DFT results

Q: What does r²SCAN give for cubic perovskite NiO3Sr?
A: The bulk modulus K is 159 GPa.

Task: estimate the r²SCAN result for Mn11Pd21 (P4/mmm).
Answer: average volume per atom 14.8 Å³ per atom

Task: estimate the r2SCAN+rVV10 result for Au2S4SnSr (I222).
Answer: total magnetic moment per atom 0.00 μ_B/atom

Task: estimate the r2SCAN+rVV10 result for the (101) chalcopyrite CuGaSe2 surface.
Answer: γ_surf 0.62 J/m^2

Task: estimate the r²SCAN result for CrB-type ScSi.
Answer: average volume per atom 18.1 Å³ per atom

Task: estimate the r²SCAN result for the (111) B2C2Th surface (P4/mbm).
Answer: γ_surf 1.48 J/m^2

Q: What does r²SCAN give for HfMgO3 (R3c)?
A: The r2SCAN high-frequency relative permittivity is 3.84.

Task: estimate the r²SCAN result for the (102) CaHLi surface (P4/nmm).
Answer: work function 2.78 eV

Q: What does HSE give for Al2CaO7Sb2 (R32)?
A: The calculated direct gap Eg^dir is 4.65 eV.

Q: What does PBEsol+DMFT at 600 K with a fixed double counting, paramagnetic give for B2Mn2Si (Cmmm)?
A: The DMFT spectral gap in the paramagnetic state is 0.0 eV, the DFT+DMFT mass enhancement factor is 2.67, the γ_DMFT per f.u. is 47.0 mJ/(mol K²), the largest DMFT instantaneous on-site magnetic moment (z component) is 2.10 μB and the maximum persistent local moment μ_loc (one Cartesian component, paramagnetic DMFT) is 0.98 μB.

Task: estimate the r2SCAN+rVV10 result for Ga2Y (P6/mmm).
Answer: min ω_opt(Γ) 53 cm^-1 and highest zone-centre vibrational wavenumber excluding the longitudinal-optical (LO) shift 278 cm^-1

Task: estimate the GGA-PBEsol result for B2Fe (Pnma).
Answer: total magnetic moment per atom 0.00 μ_B/atom

Q: What does r2SCAN+U give for HfI6V (P-31m)?
A: The bulk modulus K is 7 GPa.

Task: estimate the r²SCAN result for MgOY2 (R-3m).
Answer: total magnetic moment per atom 0.00 μ_B/atom

Q: What does r²SCAN give for α-O2Sb?
A: The formation enthalpy is -1.50 eV/atom.
Measurements on it find a formation enthalpy of -907.5 kJ/mol for Sb2O4, or -1.568 eV/atom (cervantite, 298.15 K).

Q: What does HSE give for C (Fd-3m)?
A: The calculated direct gap Eg^dir is 6.99 eV.
In the lab, it shows a smallest direct gap of 7.2 eV (diamond, 298 K).

Q: What does GW (G₀W₀@r2SCAN) give for CsErSe2 (R-3m) (remark: 4f levels left out)?
A: The calculated band gap is 3.33 eV.

Q: What does r2SCAN+rVV10 give for the (001) Cd2PPb2Sb3 surface (C2)?
A: The γ_surf is 0.47 J/m^2.

Q: What does HSE give for CrO4Ta (I41md)?
A: The calculated direct gap Eg^dir is 4.06 eV, the ρ is 7.59 g cm⁻³ and the energy relative to competing phases is -17 meV atom⁻¹.
In the lab, CrO4Ta (alloy, P42/mnm) shows a band gap of 2.82 eV (UV-vis diffuse reflectance).

Task: estimate the r²SCAN result for RhZr5 (Cmcm).
Answer: bulk modulus K 112 GPa

Q: What does r²SCAN give for the (101) Ho2Th surface (Immm)?
A: The work function is 3.62 eV.

Task: estimate the the relaxation of a second structure type (r2SCAN) result for BiKS2 (R-3m).
Answer: DFT Eg(chalcopyrite) − Eg(original phase) -0.15 eV and ΔV/V0 (original phase → chalcopyrite) 22.3 %

Q: What does r2SCAN+rVV10 give for the (10-1) Te3Ti surface (P21/m)?
A: The γ_surf is 0.25 J/m^2.

Q: What does derived from ABINIT (r2SCAN) and from the RPA on formation and cohesion (on r2SCAN's orbitals) give for CS3Sc4 (I4/mmm)?
A: The absolute difference between the RPA and DFT formation energies is 0.044 eV/atom.